At the PBE+D3(BJ) level, CdMgTe₂ (space group I4̄2d) shows a volume per atom of 34 Å3/atom. According to PBE, 27R-SiC (space group R3m) has a volume per atom of 10 Å3/atom. In the lab, it shows a volume of 10.34 Å³/atom (27-layer polytype, diffraction). At the PBE level, BiSnCuAu (space group P3m1) (remark: doubtful) shows an average electron speed at the Fermi level of 7.938 10⁵ m/s. At the r2SCAN level, KAuS (space group Cmcm) (-0.8% uniaxial strain along [001]) shows a direction-averaged hole mass mh (harmonic mean) of 0.910 mₑ. At the PET-MAD-S 1.6 (machine-learned potential) level, GeSi₇ (space group Amm2) ((100)-plane biaxial strain: +1%, cell clamped out of plane) shows an energy difference ΔE with respect to the unstrained lattice of 2.649 meV atom⁻¹ and a mean in-plane normal stress in the tension-positive convention of 2.018 GPa. At the rigid-ion Morse (force field) level, Ti₂ZrBa₃O₉ (space group Pmm2) (-1% axial strain in the [001] direction) (remark: doubtful) shows a volume per atom of 13 Å3/atom. At the LDA level, InSb₃Se₂Te₄ (space group R3m) shows a volume per atom of 29 Å3/atom. According to TPSS, PtNiAl3 (space group P3m1) (at 8 GPa) has a volume per atom of 14 Å3/atom. According to PBE, Pb₆S₅Se (space group P3̄m1) ((0001) biaxial strain, ε = +1.5%) has an ε⊥ (normal to the (0001) plane) of -1.501 %. According to PBE, PtLa₂O₄ (space group I4/mmm) (under 2 GPa) has a volume per atom of 15 Å3/atom. According to optB86b-vdW, CuAl (space group P3m1) has a calculated band gap Eg of 0.0 eV. As measured, CuAl (C2/m) has a band gap of 0 eV (metallic, no gap). According to GFN1-xTB (tight binding), HfSi₅C₆ (space group Pm) (remark: without LO-TO splitting) has a highest-frequency Γ mode without LO–TO splitting of 819 1/cm. According to rev-vdW-DF2, carbon (space group R3̄m) ((0001) biaxial strain, ε = -1%) has a volume per atom of 9 Å3/atom. When unstrained C (Fd-3m) is measured, the volume is 5.67 Å³/atom (323 K, diffraction). At the HSE06 level, ZnNiO₂ (space group P1) shows a largest single-site spin moment (m_max) of 1.671 Bohr magnetons. According to PBEsol, ZrHf₃O₈ (space group P4̄m2) ((100)-plane biaxial strain: +1.5%, cell clamped out of plane) has an energy difference ΔE with respect to the unstrained lattice of 5.697 meV atom⁻¹ and a mean in-plane normal stress in the tension-positive convention of 5.885 GPa. At the r2SCAN+rVV10 level, CuIr (space group Cmmm) (fixed CoCu cell) shows a density of states N(E) averaged over approximately EF ± 0.2 eV of 0.812 states/eV per atom and an average electron speed at the Fermi level of 4.508 10⁵ m/s. According to MACE-MPA-0+D3(BJ) (machine-learned potential), lithium metaarsenite (space group P4mm) (remark: doubtful: it relaxed to a cell whose proportions differ from the given one's by over 8%) has a volume per atom of 13 Å3/atom. According to LDA, cubic hafnium oxide has a calculated band gap Eg of 3.7 eV. As measured, HfO2 (amorphous) has a band gap of 5.7 eV (electron energy loss spectroscopy). At the PBE0 level, AlSb (space group F-43m) shows a calculated smallest valence-to-conduction band gap at the same k-point of 2.774 eV. In experiments on AlSb (F-43m), the smallest direct gap is 2.3 eV (300 K). According to LDA, rock-salt TiN (space group Fm-3m) (+1% uniaxial strain along [001], other dimensions held) has a ⟨dNN⟩ of 2.088 angstrom, a minimum distance from Ti to its nearest neighbors of 2.088 angstrom and a first-shell Ti bond distance (max.) of 2.109 angstrom. At the LDA level, Sn₄C₃Ge (space group R3m) shows a volume per atom of 19 Å3/atom. At the r2SCAN level, Hg₈CdMgSe₁₀ (space group P3m1) shows a volume per atom of 29 Å3/atom. At the PBE level, HgCuSBr (space group Pmma) ((100)-plane biaxial strain: +3%, cell clamped out of plane) shows a ⟨dNN⟩ of 2.442 angstrom, a minimum distance from Cu to its nearest neighbors of 2.333 angstrom and a first-shell Cu bond distance (max.) of 2.759 angstrom. According to PBEsol, rock-salt SnP (space group Fm-3m) (-4.5% uniaxial strain along [001], other dimensions held) has a ⟨dNN⟩ of 2.634 angstrom, a minimum distance from Sn to its nearest neighbors of 2.634 angstrom and a first-shell Sn bond distance (max.) of 2.758 angstrom.